DFT results

According to r2SCAN+rVV10, In2GeTe6 [C2/c] has a volume of 37.6 Å³/atom. According to r2SCAN, Ni6RuZn [No. 141] has a volume of 11.3 Å³/atom. According to r2SCAN+rVV10, Hf3S9Sc2 [No. 164] has a volume of 22.6 Å³/atom. According to r2SCAN, In2Mg6N [No. 123] has a volume of 18.9 Å³/atom. According to r2SCAN+D4, BO (boron monoxide) [No. 166] has a volume of 12.6 Å³/atom. At the r2SCAN+rVV10 level, LiNaO7Sn3 [No. 2] shows a volume of 13.1 Å³/atom. At the r2SCAN level, NaO4PtRh [No. 62] shows a volume of 10.8 Å³/atom. According to BEEF-vdW, Ba2HgPd9 [No. 187] has a volume of 21.1 Å³/atom. According to r2SCAN, FeMn3Nb4 [No. 229] has a volume of 14.3 Å³/atom. According to r2SCAN, Ba6F6OSe2 [No. 162] has a volume of 24.5 Å³/atom. According to r2SCAN, Ge3N4 (germanium nitride) [No. 220] has a volume of 11.3 Å³/atom. According to r2SCAN, Eu2Te4O11 [C2/c] has a volume of 15.1 Å³/atom. When Eu2Te4O11 (C2/c) is measured, the volume is 14.77 Å³/atom (diffraction). According to r2SCAN+rVV10, ClMgSc4 [No. 187] has a volume of 22.6 Å³/atom. According to r2SCAN+rVV10, ClLa2MgO5Y [No. 54] has a volume of 15.0 Å³/atom. At the r2SCAN+rVV10 level, O3-NaO2Sc shows a volume of 11.5 Å³/atom. As measured, NaO2Sc (R-3m) has a volume of 11.77 Å³/atom (diffraction). According to r2SCAN, AsTa2W2 [No. 44] has a volume of 16.9 Å³/atom. According to r2SCAN+rVV10, Cu2S4SiSr [No. 121] has a volume of 19.4 Å³/atom. According to r2SCAN, TiSi2O6 [C2] has a volume of 14.3 Å³/atom. According to r2SCAN+rVV10, Bi2Li2RbSbSe3Te3 [No. 12] has a volume of 31.7 Å³/atom. At the r2SCAN level, MgAu2HfO4 [P2/m] shows a volume of 13.6 Å³/atom. According to HSE06, Mg5O30PdSn12 [No. 38] has a volume of 13.1 Å³/atom. According to r2SCAN, BaGeO9Si3 [No. 188] has a volume of 12.9 Å³/atom. At the r2SCAN+rVV10 level, I9In4K2Na3 [No. 139] shows a volume of 39.0 Å³/atom. According to r2SCAN, BLaLiPd6 [No. 131] has a volume of 15.7 Å³/atom. According to LDA, LaSbTe [No. 129] has a volume of 29.3 Å³/atom. According to r2SCAN, Mo3Sb [Pm-3n] has a volume of 16.5 Å³/atom. At the r2SCAN+rVV10 level, InGa2AlO6 [Pna21] shows a volume of 10.6 Å³/atom. According to r2SCAN, AlN12Ti9 [No. 12] has a volume of 10.0 Å³/atom. At the r2SCAN+U level, Ga2GeNi3O8 [No. 198] shows a volume of 10.1 Å³/atom. According to r2SCAN, LaNiO3 [No. 11] has a volume of 11.8 Å³/atom. In experiments on LaNiO3 (R-3c), the volume is 11.30 Å³/atom (diffraction). According to r2SCAN, Ge8O30Ta2Zn9 [No. 148] has a volume of 10.2 Å³/atom. At the r2SCAN+rVV10 level, GaHfSe3 [No. 164] shows a volume of 24.9 Å³/atom.